With r2SCAN, we obtain for triclinic MgTiO<sub>3</sub> [P-1] (300 K) a lattice thermal conductivity (a) of 18 W/(m K), a lattice thermal conductivity (b) of 16 W/(m K) and a lattice thermal conductivity (c) of 10 W/(m K). Experimentally, MgTiO3 (R-3) has a thermal conductivity of 7.53 W/(m K) (commercial dielectric ceramic grade).
Calculations on InAlWO6 [P-31c] (at 300 K) with r2SCAN yield a lattice thermal conductivity (a) of 8.9 W/(m K), a lattice thermal conductivity (b) of 8.9 W/(m K) and a lattice thermal conductivity (c) of 8.0 W/(m K).
Calculations on hexagonal Ge2Sb2Te5 [P-3m1] (at 300 K) with r2SCAN+rVV10 yield a lattice thermal conductivity of 1.5 W/(m K), an isotopically pure lattice thermal conductivity of 1.5 W/(m K), a lattice thermal conductivity in 100 nm grains of 1.3 W/(m K), a lattice thermal diffusivity of 1.1 mm²/s, an isochoric heat capacity of 1.34 MJ/(m³ K) and a heat capacity weighted anharmonic linewidth percent of frequency of 2.3. In experiments on Ge2Sb2Te5 (P-3m1), the thermal conductivity is 0.47 W/(m K) (film, 295 K, less the electrons' part, time-domain thermoreflectance).
With r2SCAN+rVV10, we obtain for orthorhombic Sr<sub>2</sub>MgAs<sub>2</sub> [Cmc2<sub>1</sub>] (600 K) a lattice thermal conductivity (a) of 1.8 W/(m K), a lattice thermal conductivity (b) of 1.1 W/(m K) and a lattice thermal conductivity (c) of 1.4 W/(m K).
With r2SCAN+U, we obtain for cubic Ba2CoWO6 [Fm-3m, #225] (evaluated at temperature T = 300 K) a lattice thermal conductivity of 5.9 W/(m K), an isotopically pure lattice thermal conductivity of 6.0 W/(m K), a lattice thermal conductivity in 100 nm grains of 4.3 W/(m K), a lattice thermal diffusivity of 2.4 mm²/s, an isochoric heat capacity of 2.51 MJ/(m³ K) and a heat capacity weighted anharmonic linewidth percent of frequency of 1.7.
With r2SCAN, we obtain for cubic Ga<sub>4</sub>AsP<sub>3</sub> [P-43m] (300 K) a lattice thermal conductivity of 50 W/(m K), an isotopically pure lattice thermal conductivity of 52 W/(m K), a lattice thermal conductivity in 100 nm grains of 14 W/(m K), a lattice thermal diffusivity of 29 mm²/s, an isochoric heat capacity of 1.76 MJ/(m³ K) and a heat capacity weighted anharmonic linewidth percent of frequency of 0.50.
With r2SCAN, we obtain for MgSnO3 [R3c] (at 300 K) a lattice thermal conductivity of 18 W/(m K), an isotopically pure lattice thermal conductivity of 18 W/(m K), a lattice thermal conductivity in 100 nm grains of 8.9 W/(m K), a lattice thermal diffusivity of 6.5 mm²/s, an isochoric heat capacity of 2.77 MJ/(m³ K) and a heat capacity weighted anharmonic linewidth percent of frequency of 1.0. In the lab, MgSnO3 (phase not stated) shows a thermal conductivity of 0.0808 W/(cm K), or 8.08 W/(m K) (321.7 K, bulk density 5.18 g/cm3, water absorption 0.26%).
With r2SCAN, we obtain for rhombohedral CaInF<sub>3</sub> [R3m] (300 K) a lattice thermal conductivity (a) of 1.9 W/(m K), a lattice thermal conductivity (b) of 1.9 W/(m K) and a lattice thermal conductivity (c) of 1.9 W/(m K).
Calculations on K3Ca2UO6 [C2/m] (at 600 K) with r2SCAN+U yield a lattice thermal conductivity of 2.3 W/(m K), an isotopically pure lattice thermal conductivity of 2.3 W/(m K), a lattice thermal conductivity in 100 nm grains of 1.9 W/(m K), a lattice thermal diffusivity of 0.91 mm²/s, an isochoric heat capacity of 2.47 MJ/(m³ K) and a heat capacity weighted anharmonic linewidth percent of frequency of 4.8.
With r2SCAN+U, we obtain for monoclinic PbFeP<sub>2</sub>O<sub>7</sub> [P2<sub>1</sub>/c] (300 K) a lattice thermal conductivity of 1.2 W/(m K), an isotopically pure lattice thermal conductivity of 1.2 W/(m K), a lattice thermal conductivity in 100 nm grains of 1.0 W/(m K), a lattice thermal diffusivity of 0.56 mm²/s, an isochoric heat capacity of 2.14 MJ/(m³ K) and a heat capacity weighted anharmonic linewidth percent of frequency of 3.2.
Calculations on orthorhombic Ir<sub>2</sub>S<sub>3</sub> [Pbcn] (600 K) with r2SCAN yield a lattice thermal conductivity of 12 W/(m K), an isotopically pure lattice thermal conductivity of 12 W/(m K), a lattice thermal conductivity in 100 nm grains of 7.5 W/(m K), a lattice thermal diffusivity of 4.9 mm²/s, an isochoric heat capacity of 2.51 MJ/(m³ K) and a heat capacity weighted anharmonic linewidth percent of frequency of 0.66.
With r2SCAN+rVV10, we obtain for monoclinic MgHg<sub>2</sub>Te<sub>3</sub> [Cc] (300 K) a lattice thermal conductivity of 0.43 W/(m K), an isotopically pure lattice thermal conductivity of 0.44 W/(m K), a lattice thermal conductivity in 100 nm grains of 0.34 W/(m K), a lattice thermal diffusivity of 0.37 mm²/s, an isochoric heat capacity of 1.17 MJ/(m³ K) and a heat capacity weighted anharmonic linewidth percent of frequency of 7.6.
Calculations on monoclinic NiAu<sub>2</sub>F<sub>8</sub> [P2<sub>1</sub>/c] (600 K) with r2SCAN+U yield a lattice thermal conductivity of 1.1 W/(m K), an isotopically pure lattice thermal conductivity of 1.1 W/(m K), a lattice thermal conductivity in 100 nm grains of 1.0 W/(m K), a lattice thermal diffusivity of 0.39 mm²/s, an isochoric heat capacity of 2.85 MJ/(m³ K) and a heat capacity weighted anharmonic linewidth percent of frequency of 7.9.
Calculations on tetragonal Si<sub>3</sub>C [P-4m2] (300 K) with r2SCAN (remark: metallic, and in good metals electrons carry most of the heat; the lattice part leaves out scattering by electrons, so may be too high) yield a lattice thermal conductivity (a) of 92 W/(m K), a lattice thermal conductivity (b) of 92 W/(m K) and a lattice thermal conductivity (c) of 83 W/(m K).
With r2SCAN, we obtain for CuMgO2 [I41/amd] (at 300 K) a lattice thermal conductivity (a) of 22 W/(m K), a lattice thermal conductivity (b) of 22 W/(m K) and a lattice thermal conductivity (c) of 8.3 W/(m K).
Calculations on orthorhombic Y<sub>2</sub>RhSbO<sub>7</sub> [Imma] (600 K) with r2SCAN yield a lattice thermal conductivity (a) of 3.8 W/(m K), a lattice thermal conductivity (b) of 4.4 W/(m K) and a lattice thermal conductivity (c) of 4.0 W/(m K).
Calculations on orthorhombic CuGeO<sub>3</sub> (600 K) with r2SCAN+rVV10 yield a lattice thermal conductivity of 4.7 W/(m K), an isotopically pure lattice thermal conductivity of 4.7 W/(m K), a lattice thermal conductivity in 100 nm grains of 4.0 W/(m K), a lattice thermal diffusivity of 1.5 mm²/s, an isochoric heat capacity of 3.22 MJ/(m³ K) and a heat capacity weighted anharmonic linewidth percent of frequency of 4.2.
Calculations on L12-ordered Mn<sub>3</sub>Ir (600 K) with r2SCAN (remark: These force constants put the top of the spectrum at 283 cm⁻¹, where frozen waves give 303, so the fit is doubtful; metallic, and in good metals electrons carry most of the heat; the lattice part leaves out scattering by electrons, so may be too high) yield a lattice thermal conductivity of 5.7 W/(m K), an isotopically pure lattice thermal conductivity of 5.7 W/(m K), a lattice thermal conductivity in 100 nm grains of 4.8 W/(m K), a lattice thermal diffusivity of 1.9 mm²/s, an isochoric heat capacity of 2.93 MJ/(m³ K) and a heat capacity weighted anharmonic linewidth percent of frequency of 1.8.
With r2SCAN, we obtain for orthorhombic Sc<sub>2</sub>Se<sub>3</sub> [Immm] (600 K) a lattice thermal conductivity (a) of 4.4 W/(m K), a lattice thermal conductivity (b) of 3.8 W/(m K) and a lattice thermal conductivity (c) of 2.3 W/(m K).
With r2SCAN+rVV10, we obtain for monoclinic Cu<sub>2</sub>Ga<sub>2</sub>Te<sub>3</sub>Se [C2] (300 K) a lattice thermal conductivity (a) of 10 W/(m K), a lattice thermal conductivity (b) of 9.8 W/(m K) and a lattice thermal conductivity (c) of 9.8 W/(m K).
With r2SCAN, we obtain for monoclinic PrTaO<sub>4</sub> [P2<sub>1</sub>/c] (300 K) a lattice thermal conductivity (a) of 1.8 W/(m K), a lattice thermal conductivity (b) of 2.9 W/(m K) and a lattice thermal conductivity (c) of 4.2 W/(m K).
With r2SCAN, we obtain for edgarbaileyite (Hg<sub>6</sub>Si<sub>2</sub>O<sub>7</sub>) (300 K) a lattice thermal conductivity of 1.5 W/(m K), an isotopically pure lattice thermal conductivity of 1.5 W/(m K), a lattice thermal conductivity in 100 nm grains of 1.3 W/(m K), a lattice thermal diffusivity of 0.81 mm²/s, an isochoric heat capacity of 1.91 MJ/(m³ K) and a heat capacity weighted anharmonic linewidth percent of frequency of 4.3.
Calculations on tetragonal TiTaO<sub>4</sub> [I4<sub>1</sub>md] (600 K) with r2SCAN+U yield a lattice thermal conductivity of 4.7 W/(m K), an isotopically pure lattice thermal conductivity of 4.8 W/(m K), a lattice thermal conductivity in 100 nm grains of 3.6 W/(m K), a lattice thermal diffusivity of 1.4 mm²/s, an isochoric heat capacity of 3.35 MJ/(m³ K) and a heat capacity weighted anharmonic linewidth percent of frequency of 4.5.
Calculations on Ba2CuIrO6 [I4/m] (at 300 K) with r2SCAN yield a lattice thermal conductivity of 3.4 W/(m K), an isotopically pure lattice thermal conductivity of 3.4 W/(m K), a lattice thermal conductivity in 100 nm grains of 2.6 W/(m K), a lattice thermal diffusivity of 1.3 mm²/s, an isochoric heat capacity of 2.60 MJ/(m³ K) and a heat capacity weighted anharmonic linewidth percent of frequency of 3.4.